Computed values

| formula | symmetry | experimental value | method | remark | result |
|---|---|---|---|---|---|
| manganese diboride | P6/mmm | ordered moment 2.6 μB (powder, for Mn, neutron diffraction) | r²SCAN | - | DOS within ~0.4 eV of E_F 0.137 states/eV per atom; largest local magnetic moment (spin contribution) 2.797 μB |
| TiVWMoS8 | Pmm2 | - | vdW-DF-cx | doubtful: the average over energy may be far from the value at the Fermi level itself, and can even change the other way | DOS within ~0.4 eV of E_F 0.487 states/eV per atom |